Calculated properties

1. Sn<sub>2</sub>SiGe<sub>3</sub> [Cm], (010) face, 6.4 Å layer with hydrogen surface passivation: PET-OMat-S (machine-learned potential) E<sub>surf</sub> with the bulk solid and H<sub>2</sub> molecules as reference states 0.256 J m-2
2. Suzuki-type Li6MgCl8 [Fm-3m], neutral Cl vacancy (5-fold site), 30-atom cell, from the pure elements: r2SCAN (remark: doubtful: it includes the strain energy of another functional's geometry) E<sub>f</sub> 4.9 eV
3. InGaSSe [R3m], 2D sheet, number of layers: 1: PBE0@PBE calculated energy gap 3.4 eV
4. CoNiAl2 [Pmma], neutral Co-on-Ni antisite, 32-atom cell: r2SCAN density of states within about 0.4 eV of the Fermi energy 0.372 states/eV per atom, spin polarization near E<sub>F</sub> 4.80 %, M<sub>tot</sub> per cell 7.558 Bohr magnetons, highest spin magnetic moment among all atomic sites 1.000 Bohr magnetons
5. ordered Sc<sub>0.5</sub>In<sub>0.5</sub>N [P3m1]: r²SCAN+D3(BJ)-ATM mean atomic volume 15 Å³/atom
6. LuAlTa<sub>2</sub>O<sub>8</sub> [Immm]: SevenNet-0 (machine-learned potential) bulk modulus 179 GPa
7. In3GaP4 [Cm], (010) surface, 8.2 Å film: r²SCAN+rVV10 (remark: doubtful: it includes the strain energy of another functional's geometry) γ<sub>surf</sub> 0.8 J m-2
8. ordered MoS<sub>0.5</sub>Se<sub>1.5</sub> [P3m1], neutral Li interstitial defect, 24 atoms per supercell: PBE+D3(BJ) maximum host-atom displacement 0.075 Å
9. CoNi<sub>4</sub>Cu [Cm]: MACE-MPA-0 (machine-learned potential) mean atomic volume 11 Å³/atom
10. ordered Hf<sub>0.5</sub>Ti<sub>0.5</sub>Si<sub>2</sub> [F222], neutral Ti antisite on the Hf site, 36 atoms per supercell: PBEsol mean radial shift ⟨Δr⟩ of the defect's first neighbours (negative if inward) -0.049 Å, maximum host-atom displacement 0.063 Å
11. ordered InP<sub>0.5</sub>Sb<sub>0.5</sub> [P3m1]: PBE (remark: without LO-TO splitting) top zone-centre optical mode 280 cm-1
12. arsenopyrite iron arsenide sulfide, Sn substitutional on As, Sn doping level: 25%: PBEsol calculated maximum bandgap in the neighbourhood of the Fermi energy 0.254 eV, calculated highest occupied to lowest unoccupied eigenvalue gap 0.000 eV [measured: undoped FeAsS (P21/c): band gap = 0.78 eV]
13. chromium orthoniobate [I-4m2]: MACE-MPA-0 (machine-learned potential) mean atomic volume 13 Å³/atom
14. MoVS<sub>4</sub> [Pmma], 2D sheet, number of layers: 1: PBE+D3(BJ) cleaving energy 0.6 J m-2
15. Ba<sub>2</sub>ZrTiO<sub>6</sub> [Pmm2], neutral Ti-site vacancy, 40 atoms per supercell: HSE06 calculated maximum bandgap in the neighbourhood of the Fermi energy 2.389 eV, calculated highest occupied to lowest unoccupied eigenvalue gap 0.183 eV, M<sub>tot</sub> per cell 4 Bohr magnetons, highest spin magnetic moment among all atomic sites 0.758 Bohr magnetons [measured: undoped Ba2ZrTiO6 (alloy, Pm-3m): band gap = 3.3 eV (diffuse reflectance)]
16. ordered Si<sub>0.5</sub>Ge<sub>0.5</sub>O<sub>2</sub> [P6<sub>3</sub>mc]: MACE-MPA-0+D3(BJ) (machine-learned potential) (remark: doubtful: the cell and its end members may not have kept one structure) ΔE<sub>mix</sub> vs. P63/mmc SiO<sub>2</sub> and P63/mmc GeO<sub>2</sub> 3.684 meV atom⁻¹